First-principles data

According to r²SCAN, a (2 1 0)-oriented MnCoP surface [Pnma] has a surface energy of 1.6 J/m2.

At the r2SCAN+U level, Co2(TeO3)F2 [Pnma] shows a calculated band gap of 3.5 eV.

At the r²SCAN level, LaCu6Ti4Ru4O24 [Pmm2] (remark: the magnetic order is undecided) shows a net moment of 0.1 μB/atom.

At the r²SCAN level, the (10-11) surface of Lu3Bi13O24 [R3] shows a surface energy of 0.5 J/m2.

At the HSE level, BeGaSiN3 [P21] shows a calculated least direct gap of 5.77 eV, a calculated band gap with spin-orbit coupling of 5.77 eV, a density of 4.46 g/cm³ and an energy above competing phases of 31 meV/atom.

At the r²SCAN level, a (10-17)-oriented Pd2PtCu4 surface [R-3m] (slab: large) shows an adsorption energy of F by r2SCAN of -0.18 eV.

At the r²SCAN level, KTl3Zn2B4O10 [P-1] shows a density of 5.36 g/cm³, an energy above competing phases of 37 meV/atom and a cohesive energy of 5.13 eV/atom.

At the r2SCAN+rVV10 level, Cd4ZnS5 [R3m] shows a calculated band gap of 1.6 eV.

At the r²SCAN level, Ti2Co3Ni3 [Pmmm] shows a density of 8.13 g/cm³, an energy above competing phases of 24 meV/atom, a cohesive energy of 5.00 eV/atom and a states at Fermi level of 0.32 per eV per atom.

At the r²SCAN level, Eu2Pt2O7 pyrochlore shows a volume of 12 Å³/atom.

In experiments on Li2CrO4 (R-3), the formation enthalpy is -331.9 kcal/mol (298 K). According to r²SCAN, Li2CrO4 [Fd-3m] has an energy of formation of -2.1 eV/atom.

At the r²SCAN level, Zr4NbGe3 [I4/mcm] shows a shear modulus of 67 GPa and a Young's modulus of 174 GPa.

At the DD-RSH-CAM with spin-orbit coupling level, MgRuS2 [P-3m1] shows a calculated band gap of 2.0 eV.

According to r²SCAN, CaCr6Te13O36 [P3] has a density of 3.71 g/cm³, an energy above competing phases of 57 meV/atom and a cohesive energy of 4.24 eV/atom.

According to r²SCAN, KPt4Si4 [I422] has a calculated band gap of 0.0 eV.

According to G0W0 with spin-orbit coupling, CsBiF6 (caesium hexafluorobismuthate) [R-3] has a calculated band gap of 7.5 eV.

At the HSE level, Cs2CuAlCl6 [P-1] shows a net moment of 0.0 μB/atom.

According to r²SCAN, a (1 0 0)-oriented Bi2In3O8 surface [C2/m] has an adsorption energy of whole H2 in r2SCAN of -0.07 eV.

According to r²SCAN, a (20-21)-oriented YZrRe4 surface [P63mc] has a surface energy of 2.7 J/m2.

As measured, SiP2 (Pa-3) has a volume of 15.36 Å³/atom (diffraction). At the HSE level, orthorhombic silicon diphosphide [Pnma] shows a volume of 22 Å³/atom.

According to r²SCAN, HfGe3O8 [P2/c] has a net moment of 0.0 μB/atom.

According to r²SCAN, a (0 1 0)-oriented RbBaPtAu2 surface [Cmcm] has a surface energy of 0.1 J/m2.

At the HSE level, Ag24(AsO4)7(PO4) [R3] shows a calculated band gap of 1.5 eV.

When TlSbO3 (P6322) is measured, the volume is 17.40 Å³/atom (diffraction). At the a learned potential, on a structure that the potential relaxed and DFT didn't level, TlSbO3 [R3] shows a volume by a learned potential, on a structure that it relaxed and DFT didn't of 14.75 Å³ per atom, a formation energy by a learned potential, on a structure that it relaxed and DFT didn't of -1.403 eV per atom and an energy above rivals by a learned potential, on a structure that it relaxed and DFT didn't of 22 meV per atom.